Simulation summary

| formula | symmetry | case | measured | theory | volume [Å³/atom] |
|---|---|---|---|---|---|
| zinc monoselenide | - | - | volume = 22.55 Å³/atom (diffraction) | r2SCAN+D3(BJ) | 22.4 |
| zirconium titanate | P2/c, no. 13 | +2% (010) biaxial strain | - | PBEsol | 13.0 |
| γ-molybdenum monocarbide | - | - | - | PBE | 10.4 |
| Hf2Ti3N5 | Immm, no. 71 | +1.6% (001) biaxial strain | - | PBEsol | 10.4 |
| Sc4AlN5 | I4/mmm, no. 139 | under uniaxial strain of -1% in the [100] direction | - | SevenNet-l3i5+D3(BJ) (machine-learned potential) | 10.7 |
| Ag2CuSn | Pmm2, no. 25 | - | - | PET-OMAD-S (machine-learned potential) | 16.8 |
| ErV2Fe10 | Immm, no. 71 | - | - | PBE | 12.8 |
| titanium | Fm-3m, no. 225 | - | Ti (P63/mmc): volume = 17.66 Å³/atom (diffraction) | MEAM (force field) | 17.6 |